Formula  Space group  System  Theory  Remark  Calculated band gap [eV]  lab value
Zn3SSeTe  P3m1  +3% biaxial strain parallel to (11-20)  PBE+D4  -  0.0  -
tungsten trioxide  Pm-3m  +2% (001) biaxial strain, out-of-plane dimension fixed  GW (G0W0 from PBE)  -  0.7  unstrained WO3 (phase not stated): band gap 2.8 eV (indirect, approximate)
Sb4Bi3Cl3  C2/m  -  AM05  -  0.0  -
YN  Fm-3m  on the lattice of LaN  r²SCAN  -  0.9  -
Sc7YN8  C2/m  -  PBE  doubtful: the gap is so narrow that the bands may be crossed or inverted  0.0  -
Ru2Rh  Cmcm  -  WC  -  0.0  -
Sm2S3  Pnma  -  r²SCAN  doubtful: so small a gap may close between the k-points  0.1  band gap 1.71 eV (orthorhombic)
ScAl2InO6  R3  -  BLYP  -  3.4  -
SnSi6C7  R3m  at 2 GPa  r²SCAN  -  1.0  -
Ni2PdSn  Fm-3m  constrained to the Ni2CuSn lattice  optB88-vdW  -  0.0  -
PbAl2ZrO6  Imm2  -  PBE  -  2.4  -
Cd2TiGeO6  R3  +1% biaxial strain parallel to (0001)  PBE+U  -  2.1  -
MnCoPd2  Pmmm  -  PBEsol  -  0.0  -
ordered Si0.75Sn0.25  P-4m2  +0.8% biaxial strain parallel to (001)  PBE  -  0.3  -
Li2CdZnF6  R3  +2.4% uniaxial strain along [11-20]  GLLB-SC  -  7.3  -
BeHg3Zn2Se6  Cm  -  LDA  -  0.0  -
InAl2As2Sb  P3m1  -  HSEsol  -  1.0  -
cubic strontium stannate  -  -  GW (G0W0 from PBE)  -  2.9  SrSnO3 (Pnma): band gap 3.9 eV (powder, 295 K, UV-Vis-NIR reflectance)
GaIn2As3  Cmcm  at 4 GPa  PBEsol  -  0.0  -
ordered Hg0.5Mg0.5Se  P3m1  ordering with P3m1 symmetry, 25% of pairs unlike  r²SCAN  doubtful  0.3  -
Al3PAsSb  P3m1  uniaxially strained by -2% along [11-20]  PBE0  -  1.6  -
TaPtAl2  Pmc21  uniaxially strained by +2% along [001]  PBEsol  -  0.0  -
β-tin nitride  -  -  HSE06  -  1.4  Sn3N4 (Fd-3m): band gap 1.6 eV (powder, soft X-ray absorption and emission spectroscopy)
HfTiWSi6  P2  -  LDA  -  0.0  -